Calculated properties

Task: estimate the HSE06 result for MgGaAlF6 in P312.
Answer: theoretical E_g^dir 6.06 eV and bandgap calculated with spin–orbit coupling (SOC) 5.87 eV

Q: What does GW (G0W0@r2SCAN) give for cobalt blue (CoAl2O4)?
A: The theoretical E_g^dir is 5.19 eV, the bandgap calculated with spin–orbit coupling (SOC) is 5.02 eV, the quasiparticle weight at the valence band maximum is 0.72 and the quasiparticle weight at the conduction band minimum is 0.84.
In the lab, CoAl2O4 (Fd-3m) shows a band gap of 3.9 eV (powder, nanostructure, diffuse reflectance).

Q: What does HSE06 give for CaScO(AsO4) in C2/c?
A: The theoretical E_g^dir is 4.85 eV and the bandgap calculated with spin–orbit coupling (SOC) is 4.85 eV.

Task: estimate the HSE06 result for TlCuTcF6 in P312.
Answer: theoretical E_g^dir 1.85 eV

Q: What does HSE06 give for CsAgPS3 in C2/m?
A: The theoretical E_g^dir is 2.93 eV and the bandgap calculated with spin–orbit coupling (SOC) is 2.92 eV.

Task: estimate the HSE06 result for Na3BaEu2BiSb2 in Amm2.
Answer: theoretical E_g^dir 1.23 eV

Q: What does HSE06 give for MgTc2O8 in P-3m1?
A: The theoretical E_g^dir is 4.67 eV and the bandgap calculated with spin–orbit coupling (SOC) is 4.65 eV.

Task: estimate the HSE06 result for cubic inverse perovskite Ca3SiO.
Answer: theoretical E_g^dir 0.46 eV, bandgap calculated with spin–orbit coupling (SOC) 0.44 eV and theoretical direct band gap with SOC 0.44 eV
As measured, Ca3SiO (Pnma) has a band gap of 0.87 eV (powder, diffuse reflectance).

Q: What does HSE06 give for K2MgHf2Se6 in C2/m?
A: The theoretical E_g^dir is 2.66 eV, the bandgap calculated with spin–orbit coupling (SOC) is 1.93 eV and the theoretical direct band gap with SOC is 2.54 eV.

Q: What does HSE06 give for IrTe6I3 in R-3c?
A: The theoretical E_g^dir is 1.30 eV, the bandgap calculated with spin–orbit coupling (SOC) is 1.14 eV and the theoretical direct band gap with SOC is 1.16 eV.

Task: estimate the r2SCAN result for Tl2MgSiS4 in I-42m.
Answer: theoretical E_g^dir 1.29 eV and bandgap calculated with spin–orbit coupling (SOC) 0.97 eV

Task: estimate the HSE06 result for Na2S in Pnma.
Answer: theoretical E_g^dir 3.23 eV and bandgap calculated with spin–orbit coupling (SOC) 3.22 eV

Q: What does GW (G0W0@r2SCAN) give for Ga3AlSb4 in P-43m?
A: The theoretical E_g^dir is 1.12 eV, the quasiparticle weight at the valence band maximum is 0.77, the quasiparticle weight at the conduction band minimum is 0.78, the bandgap calculated with spin–orbit coupling (SOC) is 0.91 eV and the theoretical direct band gap with SOC is 0.91 eV.

Q: What does HSE06 give for ZnSiP in C2/m?
A: The theoretical E_g^dir is 0.67 eV, the bandgap calculated with spin–orbit coupling (SOC) is 0.61 eV and the theoretical direct band gap with SOC is 0.67 eV.

Task: estimate the HSE06 result for C22H12Cl2N2O in P-1.
Answer: theoretical E_g^dir 2.84 eV and bandgap calculated with spin–orbit coupling (SOC) 2.84 eV

Task: estimate the HSE06 result for Al2RhBr8 in C2/m.
Answer: theoretical E_g^dir 2.39 eV

Q: What does HSE06 give for Li2HfSe2S in Immm?
A: The theoretical E_g^dir is 1.97 eV, the bandgap calculated with spin–orbit coupling (SOC) is 1.50 eV and the theoretical direct band gap with SOC is 1.95 eV.

Q: What does r2SCAN+rVV10 give for Hg2PaF7 in Cc?
A: The theoretical E_g^dir is 2.64 eV and the bandgap calculated with spin–orbit coupling (SOC) is 2.45 eV.

Q: What does HSE06 give for Sr2SeBr2 in R-3m?
A: The theoretical E_g^dir is 4.71 eV, the bandgap calculated with spin–orbit coupling (SOC) is 4.25 eV and the theoretical direct band gap with SOC is 4.57 eV.

Task: estimate the HSE06 result for Sr3W5N12 in Ia-3d.
Answer: theoretical E_g^dir 1.69 eV, bandgap calculated with spin–orbit coupling (SOC) 1.66 eV and theoretical direct band gap with SOC 1.66 eV

Q: What does r2SCAN give for RbAc2NpO6(O2) in P2/m?
A: The theoretical E_g^dir is 0.68 eV and the bandgap calculated with spin–orbit coupling (SOC) is 0.60 eV.

Q: What does HSE06 give for KLi2TlF6 in R3?
A: The theoretical E_g^dir is 4.95 eV, the bandgap calculated with spin–orbit coupling (SOC) is 4.91 eV and the theoretical direct band gap with SOC is 4.94 eV.

Task: estimate the r2SCAN+U+rVV10 result for C4H6NiO6 in P21/c.
Answer: theoretical E_g^dir 4.51 eV

Q: What does HSE06 give for Mg5(CO3)4(OH)2·4H2O in P21/c?
A: The theoretical E_g^dir is 6.56 eV and the bandgap calculated with spin–orbit coupling (SOC) is 6.54 eV.

Q: What does r2SCAN+rVV10 give for C6H7ClO3 in Pnma?
A: The theoretical E_g^dir is 3.17 eV.

Q: What does HSE06 give for NiSc7Cl12 in R-3?
A: The theoretical E_g^dir is 1.08 eV.

Q: What does HSE06 give for KNaPu2Br8 in P2/m?
A: The theoretical E_g^dir is 3.44 eV.

Task: estimate the r2SCAN+rVV10 result for C16H15FN4O in P-1.
Answer: theoretical E_g^dir 2.79 eV

Q: What does GW (G0W0@r2SCAN) give for CaLa2PtO6 in P21/c?
A: The theoretical E_g^dir is 4.43 eV, the quasiparticle weight at the valence band maximum is 0.77, the quasiparticle weight at the conduction band minimum is 0.79, the bandgap calculated with spin–orbit coupling (SOC) is 4.32 eV and the theoretical direct band gap with SOC is 4.32 eV.

Q: What does r2SCAN give for KVO2(IO3)2·H2O in P212121?
A: The theoretical E_g^dir is 3.38 eV and the bandgap calculated with spin–orbit coupling (SOC) is 3.30 eV.

Task: estimate the HSE06 result for LaSbO3 in P21/m.
Answer: theoretical E_g^dir 2.36 eV, bandgap calculated with spin–orbit coupling (SOC) 2.31 eV and theoretical direct band gap with SOC 2.36 eV

Q: What does HSE06 give for spinel MgAl2S4?
A: The theoretical E_g^dir is 3.53 eV and the bandgap calculated with spin–orbit coupling (SOC) is 3.48 eV.
In experiments on MgAl2S4 (Pnma), the band gap is 4.33 eV (single crystal, 13 K, optical absorption) and the optical gap is 4.33 eV (at 13 K, by optical absorption, on a single crystal).